First-principles data

At the DFT (r2SCAN) level, Heusler Ni2TiGa shows an E_f of -0.56 eV/atom. Experimentally, it has a formation enthalpy of -170 kJ/mol (298 K, direct reaction calorimetry).
According to DFT (r2SCAN), BaCaV4N8 in P-31m has a shear modulus of 52 GPa and a Young's modulus E of 133 GPa.
At the a Pourbaix diagram (r2SCAN, with tabulated energies of ions and oxides) level, Ag4CdSi2S7 in Cc (pH: 7) shows a thermodynamic driving force for aqueous decomposition at pH 7 and a potential of 0.15 V of 0.40 eV/atom, an atomic fraction lost to dissolution or gas evolution at pH 7 and 0.15 V (excluding O and H) of 57 % and a PBR based on oxygen-containing solid products (pH 7, 0.15 V) of 0.0.
According to G0W0 with spin-orbit coupling, Ba3Ga3N5 in C2/c has a calculated band gap Eg of 2.63 eV.
At the DFT (r2SCAN) level, τ-Sc2Ni21B6 shows an average volume per atom of 9.9 Å³ per atom. Experimentally, it has a volume of 10.25 Å³/atom (293 K, diffraction).
At the DFT (r2SCAN) level, the (101) surface of Nb48FeSi15 in P1 shows an E_surf of 2.56 J/m².
At the r2SCAN+rVV10, against HSE06's band edges level, selenium-site arsenic in guanajuatite (dibismuth triselenide) shows a depth of the deepest CTL from the closest band edge of 0.73 eV, a donor ionization energy of 0.73 eV, an acceptor charge transition level referenced to the VBM of 0.80 eV, a classical capture barrier height in the configuration coordinate diagram of 0.14 eV and an acceptor-related emission peak energy of 0.50 eV.
According to derived from HSE06, and from the study of self-trapping (r2SCAN+rVV10, with the carrier's self-interaction removed), with any spin-orbit correction, K2MgTe2 in Ibam has a calculated energy gap, corrected for any spin-orbit coupling, minus the depth of the self-trapped hole (STH) state measured from the VBM of 2.52 eV.
According to DFT (r2SCAN), Hf2Mn in Fd-3m has an average volume per atom of 19.1 Å³ per atom.
According to r2SCAN+rVV10, Y4MgS2 in Cmcm has a shear modulus of 35 GPa and a Young's modulus E of 90 GPa.
At the DFT (r2SCAN) level, the (0001) surface plane of Sr2InGe3 in P3m1 shows an E_surf of 0.71 J/m².
According to r2SCAN+rVV10, TlTeS in P1 has a compression modulus of 19 GPa.
According to BEEF-vdW, on RPBE's structures, the (0001) surface plane of NaNi2S2 in P-3m1 (slab: large) has an E_ads(Cl) from BEEF-vdW of -2.09 eV.
At the DFT (r2SCAN) level, the (01-15) surface plane of Hf4NbN5 in R-3m shows an E_surf of 1.94 J/m².
At the DFT (r2SCAN) level, Sr2YO3 in Immm shows a crystallographic density Dx of 5.49 g cm⁻³, a ΔE vs. competing phases of 146 meV/atom, a cohesive energy Ec of 5.67 eV/atom and a D(EF) of 0.23 per eV per atom.
At the DFT (r2SCAN) level, V24Mo24C24Se in P31m (non-spin-polarized) shows a crystallographic density Dx of 7.57 g cm⁻³, a cohesive energy Ec of 6.24 eV/atom and a D(EF) of 0.509 per eV per atom.